First-principles data

With DFT-HSE06, we obtain for SnS [Pnma] (-1.2% uniaxial strain along [001]) a computed minimum direct energy gap of 1.143 eV. Measurements on unstrained SnS (orthorhombic puckered-layer (Pmcn), Pnma) find a smallest direct gap of 1.28 eV (300 K, polarized reflection/transmission).
With DFT-HSE06, we obtain for BaScSiF [P4/nmm] a computed minimum direct energy gap of 1.400 eV, a G_H of 24.42 GPa, an aggregate Young's modulus Y (VRH) of 61.69 GPa, an elastic stiffness constant C11 of 93.95 GPa, an elastic stiffness constant C12 of 21.33 GPa and an elastic stiffness constant C13 of 30.34 GPa.
Calculations on Zn2Ge2P2SbAs [P1] (+0.8% biaxial strain in the (001) plane) with r2SCAN+D3(BJ)-ATM yield a computed minimum direct energy gap of 0.779 eV.
With TASK, we obtain for rhombohedral tungsten telluride [R3m, #160] a computed minimum direct energy gap of 1.222 eV.
Calculations on tetragonal Hg1 Na1 P1 S4 [I-4, #82] with DFT-HSE06 yield a computed minimum direct energy gap of 3.611 eV.
With DFT (LDA), we obtain for orthorhombic Ba2 O3 Zn1 [Immm, #71] a computed minimum direct energy gap of 0.690 eV.
Calculations on CsO4Br [F-43m] with DFT (LDA) yield a computed minimum direct energy gap of 2.580 eV.
Calculations on monoclinic Br1 Ca4 Cl1 H6 [C2/m, #12] ((010) in-plane biaxial strain of +1.5%, no out-of-plane cell relaxation) with DFT-HSE06 yield a computed minimum direct energy gap of 2.788 eV.
With DFT-HSE06, we obtain for KHBr2 [R-3m] (-3.6% uniaxial strain along [1-100], other dimensions held) a computed minimum direct energy gap of 5.664 eV, a strain energy of 1.652 meV per atom and a uniaxial stress (tension positive) of -0.396 GPa.
Calculations on monoclinic Be1 Mg1 Se2 [Cm, #8] with mBEEF yield a computed minimum direct energy gap of 3.887 eV.
Calculations on orthorhombic ordered Sc0.25Al0.75N [Amm2, #38] (uniaxially strained by -2.4% along [010], zero transverse strain) with DD-r2SCANH yield a computed minimum direct energy gap of 5.070 eV.
With GW (G0W0 from HSE06), we obtain for tetragonal Ga1 O2 Rb1 [I-42d, #122] a computed minimum direct energy gap of 5.992 eV.
With DFT-HSE06, we obtain for tetragonal Ba1 F1 La1 S2 [P4/nmm, #129] ((100) plane strained biaxially by +0.5%) a computed minimum direct energy gap of 1.319 eV, a strain energy of 0.408 meV per atom and an average in-plane normal stress (+ tensile, − compressive) of 0.498 GPa.
Calculations on monoclinic ordered In0.5Ga0.5As [Cm, #8] ((001) plane strained biaxially by +1.5%) with HISS yield a computed minimum direct energy gap of 0.987 eV, a strain energy of 4.483 meV per atom and an average in-plane normal stress (+ tensile, − compressive) of 1.876 GPa. Measurements on unstrained In0.5Ga0.5As (alloy, F-43m) find a band gap of 0.81 eV.
With DFT-HSE06, we obtain for SrCa3Te2S2 [Cmmm] (+1.5% biaxial strain in the (001) plane) a computed minimum direct energy gap of 2.710 eV.
With DD-RSH-CAM, we obtain for InGa2P3 [I-4m2] (+2.4% biaxial strain in the (001) plane) a computed minimum direct energy gap of 1.712 eV.
Calculations on half-Heusler TiPtGe [F-43m] (+3% biaxial strain in the (110) plane) with evGW0@r2SCAN yield a computed minimum direct energy gap of 1.953 eV.
Calculations on trigonal Cd3 Hg2 S6 Zn1 [P3m1, #156] with MS0 yield a computed minimum direct energy gap of 0.634 eV.
Calculations on YInO3 [Pnma] (+1.6% biaxial strain in the (010) plane, other dimensions held) with DD-r2SCANH yield a computed minimum direct energy gap of 5.051 eV.
With DFT-HSE06, we obtain for tetragonal Al4 As2 P1 Sb1 [I-42m, #121] (uniaxially strained by +1% along [100]) a computed minimum direct energy gap of 1.794 eV, a strain energy of 0.574 meV per atom and a uniaxial stress (tension positive) of 0.793 GPa.
With DFT-HSE06, we obtain for tetragonal ordered InP0.5Sb0.5 [I-42d, #122] a computed minimum direct energy gap of 0.689 eV.
With DFT-HSE06, we obtain for orthorhombic ordered Sn0.75Si0.25O2 [Cmmm, #65] a computed minimum direct energy gap of 3.228 eV.
Calculations on w-BN [P63mc] (-4.5% uniaxial strain along [11-20], other dimensions held) with QSGW yield a computed minimum direct energy gap of 10.71 eV. Experimentally, BN (hexagonal layered, P63/mmc) has a smallest direct gap of 6.36 eV (film, 300 K, photocurrent excitation spectroscopy).
With N12-SX, we obtain for orthorhombic ordered Sc0.75Ga0.25N [Cmmm, #65] a computed minimum direct energy gap of 1.570 eV.